Calculated properties

PET-MAD-S 1.6 (machine-learned potential) gives ordered Sn0.125Si0.875 (space group P-4m2) (ε_biax = -0.5% in the (001) plane) a volume of 21.6 Å³/atom. optB88-vdW gives the Mo-Ir-Rh compound Mo2IrRh (space group P4/mmm) a lowest optical phonon at the zone centre (negative if imaginary) of 106.0 cm⁻¹. DFT (PBEsol) gives wurtzite boron arsenide (space group P6_3mc) a calculated band gap of 1.01 eV. In experiments on BAs (cubic, F-43m), the band gap is 1.81 eV. EAM (force field) predicts that L12-ordered Au3Cu (uniaxial [111] strain of -1.5%) has an energy relative to the unstrained cell of 1.601 meV/atom and a uniaxial stress, positive in tension of -2.276 GPa. PET-OMat-S (machine-learned potential) gives strontium metasilicate (space group Pm-3m) a volume of 10.1 Å³/atom. When SrSiO3 (C2/c) is measured, the volume is 14.87 Å³/atom (293 K, diffraction). MACE-MPA-0 (machine-learned potential) predicts that AlAsSZn (space group R3m) has a bulk modulus of 72 GPa. DFT (PBEsol) gives Sn4SSeTe2 (space group Pmm2) a volume of 28.0 Å³/atom. DFT (PBEsol) gives YSc3Al4Ge4 (yttrium scandium aluminum germanide) (space group Cm) a volume of 18.2 Å³/atom. optB88-vdW predicts that MgHg2ZnTe4 (magnesium mercury zinc telluride) (space group R3m) has a formation energy of -0.36 eV/atom. r2SCAN+SOC gives manganese(II) hexafluorotitanate (space group Fm-3m) a largest spin moment on one atom of 4.616 μB and a largest orbital moment on one atom, in size of 0.001 μB. hybrid DFT (HSE06) gives the Ta-Mo compound Ta2Mo5 (space group I4/mmm) (remark: without LO-TO splitting) a highest zone-center phonon frequency of 284 cm-1. DFT (LDA) predicts that the Sc-Ti-Ru-Fe compound ScTiRuFe (space group F-43m) (in the unit cell of ScZrRuFe) has a net magnetic moment of 0.08 μB/atom.